Simulation summary

Task: estimate the PBEsol result for Fe5Ni4 (I4/mmm).
Answer: plasma energy (carriers by spin, majority) 4.9 eV, states at Fermi level (carriers by spin, majority) 0.16 per eV per atom, electron phonon coupling lambda (carriers by spin, majority) 0.078, transport electron phonon coupling (carriers by spin, majority) 0.075, plasma energy (carriers by spin, minority) 2.0 eV and states at Fermi level (carriers by spin, minority) 0.81 per eV per atom

Task: estimate the r2SCAN result for Zr4Rh7Ge6 (Im-3m).
Answer: plasma energy 2.1 eV, root mean square Fermi speed 0.29 ×10⁶ m/s, states of both spins at Fermi level 0.32 per eV per atom, electron phonon coupling lambda 0.34, transport electron phonon coupling 0.37 and phonon energy below which half of the transport coupling lies 18 meV

Task: estimate the PBEsol + spin-orbit coupling result for hexagonal Laves phase MgIr$_{2}$.
Answer: plasma energy (a) 3.5 eV and plasma energy (c) 3.8 eV

Q: What does r2SCAN give for BaPtGe (P2$_{1}$3, No. 198)?
A: The plasma energy is 2.4 eV, the root mean square Fermi speed is 0.54 ×10⁶ m/s, the states of both spins at Fermi level is 0.21 per eV per atom, the electron phonon coupling lambda is 0.19, the transport electron phonon coupling is 0.18 and the phonon energy below which half of the transport coupling lies is 12 meV.

Q: What does PBEsol give for MnNi$_{6}$Zn (P4/mmm, No. 123)?
A: The plasma energy (carriers by spin, majority) is 3.5 eV, the states at Fermi level (carriers by spin, majority) is 0.28 per eV per atom, the electron phonon coupling lambda (carriers by spin, majority) is 0.089, the transport electron phonon coupling (carriers by spin, majority) is 0.091, the plasma energy (carriers by spin, minority) is 3.0 eV and the states at Fermi level (carriers by spin, minority) is 0.51 per eV per atom.

Task: estimate the r2SCAN result for Sc$_{2}$Rh$_{5}$SiB$_{2}$ (P4/mbm, No. 127).
Answer: plasma energy (a) 1.4 eV and plasma energy (c) 5.3 eV

Q: What does r2SCAN give for AlTi3N2 (P63/mmc)?
A: The plasma energy is 2.7 eV, the root mean square Fermi speed is 0.26 ×10⁶ m/s, the coupling weighted logarithmic mean phonon energy is 38 meV, the coupling weighted root mean square phonon energy is 47 meV, the lambda times mean square phonon energy is 1100 meV² and the phonon energy below which half of lambda lies is 34 meV.

Q: What does r2SCAN give for strontium digermanide (SrGe$_{2}$) (P-3m1, No. 164)?
A: The plasma energy is 1.6 eV, the root mean square Fermi speed is 0.51 ×10⁶ m/s, the coupling weighted logarithmic mean phonon energy is 13 meV, the coupling weighted root mean square phonon energy is 17 meV, the lambda times mean square phonon energy is 45 meV² and the phonon energy below which half of lambda lies is 15 meV.

Task: estimate the PBEsol + spin-orbit coupling result for Ba2IrO3 (Immm).
Answer: plasma energy (a) 5.0 eV, plasma energy (b) 0.49 eV and plasma energy (c) 0.21 eV

Q: What does PBEsol + spin-orbit coupling give for TaNbPt$_{2}$ (Cmmm, No. 65)?
A: The plasma energy (a) is 6.3 eV, the plasma energy (b) is 6.0 eV and the plasma energy (c) is 6.5 eV.

Task: estimate the PBEsol + spin-orbit coupling result for BaAu (Pnma).
Answer: plasma energy 2.4 eV, root mean square Fermi speed 0.35 ×10⁶ m/s, coupling weighted logarithmic mean phonon energy 6.8 meV, coupling weighted root mean square phonon energy 7.9 meV, lambda times mean square phonon energy 19 meV² and phonon energy below which half of lambda lies 6.9 meV

Task: estimate the r2SCAN result for lanthanum monogermanide (LaGe) (Cmcm, No. 63).
Answer: plasma energy 3.0 eV, root mean square Fermi speed 0.38 ×10⁶ m/s, states of both spins at Fermi level 0.62 per eV per atom, electron phonon coupling lambda 0.48, transport electron phonon coupling 0.50 and phonon energy below which half of the transport coupling lies 13 meV

Q: What does r2SCAN give for CaRh$_{3}$B$_{2}$ (P6/mmm, No. 191)?
A: The plasma energy (a) is 3.4 eV and the plasma energy (c) is 4.5 eV.

Q: What does r2SCAN give for scandium disilicide (ScSi$_{2}$) (I4$_{1}$/amd, No. 141)?
A: The plasma energy is 4.8 eV, the root mean square Fermi speed is 0.60 ×10⁶ m/s, the coupling weighted logarithmic mean phonon energy is 25 meV, the coupling weighted root mean square phonon energy is 29 meV, the lambda times mean square phonon energy is 420 meV² and the phonon energy below which half of lambda lies is 27 meV.

Q: What does r2SCAN give for C49 hafnium disilicide?
A: The plasma energy is 4.0 eV, the root mean square Fermi speed is 0.67 ×10⁶ m/s, the states of both spins at Fermi level is 0.21 per eV per atom, the electron phonon coupling lambda is 0.25, the transport electron phonon coupling is 0.25 and the phonon energy below which half of the transport coupling lies is 26 meV.
Experimentally, it has a plasma energy of 1.5 eV (Drude parameters from optical data collated by Nava et al.).

Q: What does PBEsol + spin-orbit coupling give for TaRu$_{3}$ (Pm-3m, No. 221)?
A: The plasma energy is 7.7 eV, the root mean square Fermi speed is 0.57 ×10⁶ m/s, the states of both spins at Fermi level is 1.02 per eV per atom, the electron phonon coupling lambda is 0.72, the transport electron phonon coupling is 0.70 and the phonon energy below which half of the transport coupling lies is 17 meV.

Task: estimate the r2SCAN result for L12 ScRh$_{3}$.
Answer: plasma energy 6.0 eV, root mean square Fermi speed 0.46 ×10⁶ m/s, states of both spins at Fermi level 0.94 per eV per atom, electron phonon coupling lambda 0.44, transport electron phonon coupling 0.49 and phonon energy below which half of the transport coupling lies 18 meV

Task: estimate the r2SCAN result for YNiBC (P4/nmm, No. 129).
Answer: plasma energy (a) 3.5 eV and plasma energy (c) 3.2 eV

Task: estimate the r2SCAN result for A15 Nb$_{3}$Pt.
Answer: plasma energy 2.8 eV, root mean square Fermi speed 0.18 ×10⁶ m/s, coupling weighted logarithmic mean phonon energy 13 meV, coupling weighted root mean square phonon energy 16 meV, lambda times mean square phonon energy 570 meV² and phonon energy below which half of lambda lies 12 meV

Task: estimate the r2SCAN result for ScRuRhIn (Pmmm, No. 47).
Answer: plasma energy 4.7 eV, root mean square Fermi speed 0.55 ×10⁶ m/s, coupling weighted logarithmic mean phonon energy 16 meV, coupling weighted root mean square phonon energy 19 meV, lambda times mean square phonon energy 57 meV² and phonon energy below which half of lambda lies 16 meV

Task: estimate the r2SCAN result for InNbS$_{2}$ (P-6m2, No. 187).
Answer: plasma energy (a) 3.4 eV and plasma energy (c) 2.6 eV

Q: What does r2SCAN give for Ti4GeN3 (P63/mmc)?
A: The plasma energy is 4.3 eV, the root mean square Fermi speed is 0.43 ×10⁶ m/s, the coupling weighted logarithmic mean phonon energy is 32 meV, the coupling weighted root mean square phonon energy is 41 meV, the lambda times mean square phonon energy is 920 meV² and the phonon energy below which half of lambda lies is 30 meV.

Task: estimate the r2SCAN result for Pd5AlSi (P4/mmm).
Answer: plasma energy 5.2 eV, root mean square Fermi speed 0.78 ×10⁶ m/s, coupling weighted logarithmic mean phonon energy 11 meV, coupling weighted root mean square phonon energy 18 meV, lambda times mean square phonon energy 87 meV² and phonon energy below which half of lambda lies 10 meV

Q: What does r2SCAN give for YNiIn2 (Cmcm)?
A: The plasma energy is 3.7 eV, the root mean square Fermi speed is 0.52 ×10⁶ m/s, the coupling weighted logarithmic mean phonon energy is 13 meV, the coupling weighted root mean square phonon energy is 15 meV, the lambda times mean square phonon energy is 58 meV² and the phonon energy below which half of lambda lies is 13 meV.

Q: What does r2SCAN give for LaNi$_{2}$Al$_{5}$ (Immm, No. 71)?
A: The plasma energy is 4.9 eV, the root mean square Fermi speed is 0.71 ×10⁶ m/s, the coupling weighted logarithmic mean phonon energy is 20 meV, the coupling weighted root mean square phonon energy is 25 meV, the lambda times mean square phonon energy is 160 meV² and the phonon energy below which half of lambda lies is 22 meV.

Task: estimate the r2SCAN result for beta1-NiZn (P4/mmm).
Answer: plasma energy 6.5 eV, root mean square Fermi speed 0.83 ×10⁶ m/s, states of both spins at Fermi level 0.27 per eV per atom, electron phonon coupling lambda 0.13, transport electron phonon coupling 0.15 and phonon energy below which half of the transport coupling lies 17 meV

Q: What does r2SCAN give for α-pentatantalum trisilicide (I4/mcm, No. 140)?
A: The plasma energy (a) is 2.3 eV and the plasma energy (c) is 2.8 eV.

Q: What does PBEsol + spin-orbit coupling give for scandium monotelluride (ScTe) (P6$_{3}$/mmc, No. 194)?
A: The plasma energy is 2.2 eV, the root mean square Fermi speed is 0.28 ×10⁶ m/s, the states of both spins at Fermi level is 0.58 per eV per atom, the electron phonon coupling lambda is 0.29, the transport electron phonon coupling is 0.33 and the phonon energy below which half of the transport coupling lies is 16 meV.

Q: What does r2SCAN give for ScSn$_{2}$ (I4$_{1}$/amd, No. 141)?
A: The plasma energy is 4.3 eV, the root mean square Fermi speed is 0.56 ×10⁶ m/s, the coupling weighted logarithmic mean phonon energy is 13 meV, the coupling weighted root mean square phonon energy is 16 meV, the lambda times mean square phonon energy is 130 meV² and the phonon energy below which half of lambda lies is 13 meV.

Task: estimate the r2SCAN result for Sc$_{2}$Se (Cmcm, No. 63).
Answer: plasma energy 2.4 eV, root mean square Fermi speed 0.27 ×10⁶ m/s, coupling weighted logarithmic mean phonon energy 18 meV, coupling weighted root mean square phonon energy 20 meV, lambda times mean square phonon energy 120 meV² and phonon energy below which half of lambda lies 19 meV

Q: What does r2SCAN give for Sc$_{3}$Sb$_{2}$Te (P6$_{3}$/mmc, No. 194)?
A: The plasma energy is 2.7 eV, the root mean square Fermi speed is 0.46 ×10⁶ m/s, the states of both spins at Fermi level is 0.35 per eV per atom, the electron phonon coupling lambda is 0.15, the transport electron phonon coupling is 0.18 and the phonon energy below which half of the transport coupling lies is 23 meV.

Q: What does PBEsol + spin-orbit coupling give for CaAuSn (Imm2, No. 44)?
A: The plasma energy is 3.4 eV, the root mean square Fermi speed is 0.59 ×10⁶ m/s, the states of both spins at Fermi level is 0.30 per eV per atom, the electron phonon coupling lambda is 0.27, the transport electron phonon coupling is 0.28 and the phonon energy below which half of the transport coupling lies is 8.3 meV.